Computed values

SrSc2Te4 (P2/m) | r²SCAN | calculated band gap: 0.59 eV
tetragonal Zr2Ta2Rh (I4/mmm, No. 139) | r2SCAN+D3(BJ)-ATM | density of states within about 0.2 eV of the Fermi level: 0.944 states/eV per atom | Drude plasma energy (mean over directions): 4.575 eV | Drude plasma energy (in the basal plane): 5.187 eV | Drude plasma energy (along c): 2.996 eV | resistivity times mean free path, ρλ (mean over directions): 9.768 10⁻¹⁶ Ω m² | resistivity times mean free path, ρλ (in the basal plane): 7.886 10⁻¹⁶ Ω m²
Ti2GaN (R-3m), +1.5% shear strain between [1-100] and [0001] | LDA | density of states within about 0.2 eV of the Fermi level: 0.406 states/eV per atom | mean Fermi velocity: 3.376 10⁵ m/s | energy relative to the unstrained cell: 0.971 meV/atom | shear stress: 1.686 GPa
rhombohedral TlPbTeBr (R3m, No. 160) | rSCAN | calculated smallest direct gap: 1.263 eV
monoclinic ordered Ge0.8Sn0.1Si0.1 (Cm, No. 8) | r2SCAN+rVV10 (remark: doubtful: it includes the strain energy of another functional's geometry) | energy of mixing from Ge4Si and Ge4Sn in the C2/m structure: 8.102 meV/atom
tetragonal RbLiGa2S4 (I-4, No. 82), +3% biaxial strain in the (100) plane | PBEsol | volume: 24.1 Å³ per atom
Na2ScCl5 (P4/mmm) | PBEsol | formation energy: -1.88 eV per atom
NbVO5 (Ama2), +2.4% biaxial strain in the (001) plane | DD-PBE0 | calculated smallest direct gap: 4.557 eV
tetragonal YPt3P (P4mm, No. 99), -1% biaxial strain in the (001) plane | PBEsol | density of states within about 0.2 eV of the Fermi level: 0.416 states/eV per atom | energy relative to the unstrained cell: 3.253 meV/atom | mean in-plane stress, positive in tension: -3.166 GPa
tetragonal PbCl4 (I-42m, No. 121), at 3 GPa | sX-LDA (remark: without LO-TO splitting) | highest zone-center phonon: 363 cm⁻¹
orthorhombic V5Ir (Cmmm, No. 65) | LDA | density of states within about 0.2 eV of the Fermi level: 0.657 states/eV per atom
tetragonal HfIn2Al (I-4m2, No. 119) | PET-OMat-S (machine-learned potential) (remark: without LO-TO splitting) | highest zone-center phonon: 212 cm⁻¹
rhombohedral Ti3Mg2 (R-3m, No. 166), -1.6% biaxial strain in the (0001) plane | r2SCAN-L | density of states within about 0.2 eV of the Fermi level: 1.087 states/eV per atom | spin polarisation near the Fermi level: 0.25 % | largest spin moment on one atom: 0.801 μB
monoclinic LuCuSnS3 (P2_1/m, No. 11) | LDA (remark: doubtful: it includes the strain energy of another functional's geometry) | formation energy: -1.16 eV per atom
HfMnRu2 (P4/mmm), on the lattice of NbMnRu2 | PBEsol+DMFT | largest lasting moment of a d shell in the paramagnet: 3.394 μB | largest instantaneous moment of a d shell: 3.609 μB
tetragonal Hf2SnGeO8 (I-4m2, No. 119) | r²SCAN | highest zone-centre vibration of the computed cell: 890.5 cm⁻¹ | energy of mixing from HfGeO4 and HfSnO4 in the I41/amd structure: 11.26 meV/atom
tetragonal Ag4OBrI (I4mm, No. 107) | r²SCAN | formation energy: -0.29 eV per atom
tetragonal IrIn6 (P4/mmm, No. 123), -3% biaxial strain in the (001) plane, other dimensions held | r²SCAN | lowest optical phonon at the zone centre (negative if imaginary): 12.42 cm⁻¹
monoclinic CsLiSnBr4Cl2 (C2, No. 5) | PBEsol+D3(BJ) | energy of mixing from CsLiSnCl6 and CsLiSnBr6 in the P312 structure: -1.457 meV/atom
tetragonal Mg2ZnN2 (I4/mmm, No. 139) | PBEsol on HSE06 bands + spin-orbit coupling | electron mobility at 300 K (mean over directions): 214.8 cm²/(V s) | electron mobility at 300 K (in the basal plane): 193.0 cm²/(V s) | electron mobility at 300 K (along c): 258.4 cm²/(V s) | electron mobility at 300 K (in the strained plane, on average): 225.7 cm²/(V s) | electron mobility at 300 K (normal to the strained plane): 193.0 cm²/(V s) | hole mobility at 300 K (mean over directions): 27.98 cm²/(V s)
PdNiP (P-62m), on the lattice of FeNiP | PBEsol | density of states within about 0.2 eV of the Fermi level: 0.482 states/eV per atom
cubic Cs2KYCl6 (Fm-3m, No. 225), on the lattice of Cs2KScCl6 | HSE06 | calculated band gap: 6.69 eV
trigonal Pb2NiF6 (P-3, No. 147) | rVV10+SOC | magnetic moment: 0.22 μB per atom
tetragonal Li2O (P4_2/mnm, No. 136), +1.5% uniaxial strain along [100] | HSE06 | calculated band gap: 5.20 eV; vs measured: unstrained Li2O (Fm-3m): optical gap = 6.6 eV (optical absorption)
hexagonal WS (P-6m2, No. 187) | LDA | density of states within about 0.2 eV of the Fermi level: 0.808 states/eV per atom | mean Fermi velocity: 6.022 10⁵ m/s
trigonal BaSnWO6 (P312, No. 149) | LDA (remark: without LO-TO splitting) | highest zone-center phonon: 782 cm⁻¹
triclinic ordered Sr0.5Ca0.5Sb2 (P-1, No. 2), +1% biaxial strain in the (001) plane | HSE06 | energy relative to the unstrained cell: 1.449 meV/atom | mean in-plane stress, positive in tension: 0.746 GPa
Mo5GeSi4 (P4/mmm) | PET-MAD-S 1.6 (machine-learned potential) (remark: without LO-TO splitting) | highest zone-center phonon: 305 cm⁻¹
tetragonal ZnNbPt2 (P4/mmm, No. 123), on the lattice of MgNbPt2 | PBEsol (remark: without LO-TO splitting) | highest zone-center phonon: 217 cm⁻¹
HfO2 (P42/nmc), -2.4% biaxial strain in the (100) plane | HISS | calculated smallest direct gap: 7.115 eV | energy relative to the unstrained cell: 14.51 meV/atom | mean in-plane stress, positive in tension: -9.292 GPa; vs measured: unstrained HfO2 (phase not stated): smallest direct gap = 5.9 eV
tetragonal BaZrCo2 (P4/mmm, No. 123) | PBEsol+DMFT | calculated band gap: 0.00 eV
tetragonal SrCaZr2N4 (P4mm, No. 99) | r²SCAN | volume: 16.5 Å³ per atom